Within r2SCAN, cubic ReO3 (Pm-3m, no. 221) (under uniaxial strain of -1% in the [001] direction) is found to have a computed E_gap of 0.0 eV. Measurements on unstrained ReO3 (Pm-3m) find a band gap of 0 eV (a metal, no gap). Within PBEsol, a sheet of ZrSnTe4 (+3.2% biaxial strain in its plane) is found to have a computed E_gap of 0.0 eV. AlGa2As3 (I-4m2, no. 119) ((001)-plane biaxial strain: +2%) was studied in GW (G0W0 from PBE), where its computed E_gap equals 1.1 eV. Within LDA, Ti4PdPt3Sn4 (P-43m) is found to have a computed E_gap of 0.7 eV. AlGa5N6 (Cm, no. 8) ((001)-plane biaxial strain: +1.5%) was studied in PBE, where its computed E_gap equals 1.8 eV. chalcopyrite AgGaS2 (I-42d) was studied in r2SCAN, where its computed E_gap equals 1.5 eV. In experiments on it, the band gap is 2.58 eV. LaBa2SbO6 (R-3, no. 148) was studied in PBEsol, where its computed E_gap equals 4.1 eV. A free-standing 2D crystal of Ge2SbAlS5 (+1.6% in-plane biaxial strain) was studied in RPBE, where its computed E_gap equals 0.8 eV. Within r²SCAN0, ordered Sn0.5Si0.5O2 (I41md, no. 109) (same cell size and shape as GeSiO4) is found to have a computed E_gap of 7.7 eV. Within HSE06@PBE, Ga2AlPAs2 (Cm) (-2% biaxial strain in the (001) plane) is found to have a computed E_gap of 1.9 eV. BiPtRhAg (F-43m, no. 216) (same cell size and shape as LiRhPtBi) was studied in RPBE, where its computed E_gap equals 0.0 eV. Within HSE06@PBE, gamma-TeO2 (P212121, no. 19) (+2.4% [100] uniaxial strain, lateral dimensions fixed) is found to have a computed E_gap of 4.1 eV. Experiment gives unstrained TeO2 (α, P41212) an optical gap of 3.75 eV. MnCd5Se2Te4 (Cm, no. 8) was studied in revTPSS, where its computed E_gap equals 0.7 eV. AlRu2Nb (P4/mmm, no. 123) (under uniaxial strain of +1.2% in the [100] direction) was studied in PBE, where its computed E_gap equals 0.0 eV. Within PBEsol, Zn2MgO3 (Cmc21, no. 36) is found to have a computed E_gap of 1.4 eV. As measured, Zn2MgO3 (alloy, P63mc) has a band gap of 3.99 eV (film, optical transmission). Within GLLB-SC, AlGa2ScSe6 (Cm, no. 8) (under 3 GPa) is found to have a computed E_gap of 1.4 eV.